First-principles data

TiOF (space group R-3m, rhombohedral), (0001) plane strained biaxially by +1% by PET-OMat-S (machine-learned potential) => energy relative to the unstrained cell 0.639 meV/atom, mean in-plane stress, positive in tension 1.186 GPa
antiperovskite La3AlC, (001) plane strained biaxially by +1.5% by DFT (r2SCAN) => density of states within about 0.2 eV of the Fermi level 0.608 states/eV per atom
Ga3InSb4 (space group P-43m, cubic) by DFT (PBEsol) (remark: doubtful) => Vickers hardness (empirical estimate) 3.422 GPa, longitudinal speed of sound in a polycrystal 3.754 km/s, transverse speed of sound in a polycrystal 2.012 km/s, elastic Debye temperature 215.1 K
TaVSe5 (space group Pm, monoclinic), at 9 gigapascals by PET-OMAD-S (machine-learned potential) => volume 18.5 Å³/atom
Sr2HfTiO6 (space group P4/mmm), +1% uniaxial strain along [110] by PET-MAD-S 1.6 (machine-learned potential) => energy relative to the unstrained cell 1.195 meV/atom, uniaxial stress, positive in tension 2.938 GPa
SnPtS4 (space group P-3m1, trigonal) by rev-vdW-DF2 => volume 20.7 Å³/atom
layered hexagonal ScN by DFT (PBEsol) => calculated band gap 0.34 eV; vs expt.: ScN (Fm-3m): band gap = 0.9 eV
GeS (space group Cmcm, orthorhombic) by revPBE (remark: doubtful: it includes the strain energy of another functional's geometry) => formation energy -0.20 eV/atom; vs expt.: GeS (Pnma): formation enthalpy = -69 kJ/mol (298 K)
2H-WSSe, applied [0001]–[11-20] shear of +3.6% by GFN1-xTB (tight binding) => calculated band gap 1.51 eV; vs expt.: WSSe (P3m1): optical gap = 1.9 eV (film, 1 layer, 0 K, photoluminescence)
alpha-Ti3C2Si by DFT (r2SCAN) => formation energy -0.97 eV/atom
CdZnSe2 (space group R-3m, rhombohedral) by DFT (LDA) => mean Fermi velocity 4.317 10⁵ m/s
PbTiN2 (space group P4/nmm, tetragonal), (100) plane strained biaxially by -2.4% by DFT (r2SCAN) => volume 14.1 Å³/atom
CoZn (space group P-6m2, hexagonal) by revPBE => lowest optical phonon at the zone centre (negative if imaginary) 116.7 cm⁻¹
Sn2GeSiO8 (space group Cmmm, orthorhombic), (010) plane strained biaxially by -0.5% by DFT (PBEsol) => longest distance from O to its first shell of neighbours 2.081 Å, strain normal to the (010) plane 0.124 %
CHfSiO6 (space group P1, triclinic), +3% (100) biaxial strain, out-of-plane dimension fixed by SCAN => hole mass (harmonic mean over directions) 2.463 m_e
SiSe2 (space group Ibam, orthorhombic), +1.5% (100) biaxial strain, out-of-plane dimension fixed by PBE+D3(BJ) => mean distance to the nearest neighbour 2.302 Å, shortest distance from Si to its first shell of neighbours 2.302 Å, longest distance from Si to its first shell of neighbours 2.302 Å